{"compound": "RbZrFeAs2", "space_group": "I-4m2", "system": "spins alternating (001) planes", "method": "GGA-PBEsol", "average volume per atom [Å3/atom]": 25.2}
{"compound": "Mg3ZnO4", "space_group": "P4/mmm", "method": "GGA-PBEsol", "average volume per atom [Å3/atom]": 9.7}
{"compound": "Au7 Rb4 Sn2", "space_group": "R-3m", "system": "-0.75% [0001] uniaxial strain", "method": "r²SCAN", "average volume per atom [Å3/atom]": 30.4, "expt.": "unstrained Au7 Rb4 Sn2 (R-3m): volume 29.88 Å³/atom (diffraction)"}
{"compound": "Al3 As1 P2", "space_group": "P3m1", "method": "MACE-MPA-0 (machine-learned potential)", "average volume per atom [Å3/atom]": 21.5}
{"compound": "α-Sn", "space_group": "Fd-3m", "method": "r²SCAN", "average volume per atom [Å3/atom]": 35.4, "expt.": "volume 34.19 Å³/atom (diffraction)"}
{"compound": "Te", "space_group": "Pm-3m", "method": "r²SCAN+D3(BJ)", "average volume per atom [Å3/atom]": 31.5, "expt.": "Te (P3121): volume 33.99 Å³/atom (diffraction)"}
{"compound": "F3 Nb1 Rb1", "space_group": "Pm-3m", "method": "GGA-PBE", "average volume per atom [Å3/atom]": 16.7}
{"compound": "CaLi5", "space_group": "P6/mmm", "method": "r²SCAN", "average volume per atom [Å3/atom]": 25.1}
{"compound": "Li2 O5 Si2", "space_group": "Ccc2", "system": "(001) in-plane biaxial strain of +2%", "method": "rigid-ion Morse (force field)", "average volume per atom [Å3/atom]": 11.9, "expt.": "unstrained Li2 O5 Si2 (Ccc2): volume 11.23 Å³/atom (293 K, diffraction)"}
{"compound": "C11b TaNi₂", "system": "P = 5 GPa", "method": "GGA-PBE", "average volume per atom [Å3/atom]": 12.9, "expt.": "TaNi2 (I4/mmm) at ambient pressure: volume 13.11 Å³/atom (diffraction)"}
{"compound": "Cd1 Mg1 O2", "space_group": "R-3m", "method": "r²SCAN", "average volume per atom [Å3/atom]": 11.2}
{"compound": "Hf1 O4 Zr1", "space_group": "P2₁", "system": "(001) in-plane biaxial strain of +1.2%", "method": "GGA-PBEsol", "average volume per atom [Å3/atom]": 11.3}
{"compound": "Mg2TlAl", "space_group": "F-43m", "method": "GGA-PBE", "average volume per atom [Å3/atom]": 23.1}
{"compound": "Cu1 In1 Li1 S3", "space_group": "Imm2", "system": "P = 6 GPa", "method": "DFT-LDA", "average volume per atom [Å3/atom]": 16.5}
{"compound": "Cu1 In1 O1", "space_group": "Cmme", "system": "P = 5 GPa", "method": "GGA-PBEsol", "average volume per atom [Å3/atom]": 14.7}
{"compound": "Bi1 Sb1 Se1 Te2", "space_group": "Cm", "system": "(001) in-plane biaxial strain of +1.5%", "method": "r²SCAN+D3(BJ)", "average volume per atom [Å3/atom]": 32.5}